Computed values

formula & space group & case & measured & theory & remark & result \\
\hline
CaBaP2Te3Se3 & P1, #1 & - & - & PET-MAD-S 1.6+D3(BJ) (machine-learned potential) & - & average volume per atom 30.1 Å^3/atom \\
AgCNSe & Pnnm, #58 & +2.4% biaxial strain in the (010) plane, other dimensions held & - & DFT-r2SCAN & - & theoretical minimum direct band gap 2.255 eV \\
Ru2SiGe & P21 & on the lattice of Fe2SiGe & unstrained RuSi0.5Ge0.5 (alloy, P213): band gap 0.2 eV (electrical transport) & GW (G0W0 from r2SCAN) & doubtful & theoretical minimum direct band gap 0.257 eV \\
Fe2AsTe & P6_3/mmc, #194 & - & - & MACE-MPA-0 (machine-learned potential) & - & C44 25.44 GPa; νH 0.316; longitudinal acoustic velocity (polycrystalline average) 2.990 km/s; transverse acoustic velocity vT in polycrystalline form 1.550 km/s; elastic Debye temperature θD 203.2 K \\
AgCu3Al3 & R3m, #160 & - & - & DFT-r2SCAN & - & average volume per atom 14.0 Å^3/atom \\
Mg6SeS2Te3 & P31m, #157 & +1% biaxial strain in the (0001) plane & - & DFT-PBEsol & doubtful & mh* (harmonic average over directions) 0.476 m_0 \\
rhombohedral divanadium trioxide & - & - & ordered moment 1.2 μB (for V) & MS-B86bl & - & density of states within about 0.2 eV of the Fermi energy 0.352 states/eV per atom; spin polarisation of the electronic states near the Fermi level 100 %; largest on-site spin moment 1.915 μ_B \\
Na3PSe4 (sodium tetraselenophosphate) & Pmn2_1, #31 & - & - & DFT-PBEsol & - & density ρ 2.907 g cm⁻³; average nearest-neighbor distance ⟨dNN⟩ 2.443 Å; length of lattice vector a 8.784 Å; b-axis lattice constant 7.617 Å; c lattice constant 7.099 Å; mean bond length between the Na site and its 6 nearest neighbours 3.292 Å \\
HgZn3S4 & Amm2 & Ima2 order & - & DFT-HSE06 & - & average volume per atom 21.4 Å^3/atom \\
BaPdBi2 & Cmcm, #63 & - & - & PET-MAD-S 1.6 (machine-learned potential) & - & formation energy from the elements -0.78 eV per atom \\
ScZr2In3 & Cmmm & -2.4% biaxial strain in the (010) plane & - & DFT-r2SCAN & - & density of states within about 0.2 eV of the Fermi energy 0.734 states/eV per atom; strain energy per atom 13.20 meV/atom; mean in-plane normal stress in the tension-positive convention -4.051 GPa \\
PdAu5Ni4 & Cmmm, #65 & - & - & HSEsol & - & net magnetic moment μ 0.41 μB per atom \\
Ga2S3 (digallium trisulfide) & Cm, #8 & +1.6% uniaxial strain along [001], other dimensions held & - & DFT-PBEsol & - & strain energy per atom 0.441 meV/atom; uniaxial stress (+ tensile, − compressive) 0.638 GPa \\
BaLaFe2O5 & P4/mmm, #123 & spins ferromagnetic & - & DFT-r2SCAN & - & density of states within about 0.2 eV of the Fermi energy 0.286 states/eV per atom; spin polarisation of the electronic states near the Fermi level -68.75 %; largest on-site spin moment 3.691 μ_B \\
BePbHgSe3 & Cm & - & - & MACE-MPA-0 (machine-learned potential) & without LO-TO splitting & top zone-centre optical mode 415 cm⁻¹ \\
Ag3PSe4 & Pmn2_1, #31 & -1.5% biaxial strain in the (001) plane & - & DFT-HSE06 & doubtful: this method may have relaxed the cell to another structure than the given one & average volume per atom 24.8 Å^3/atom \\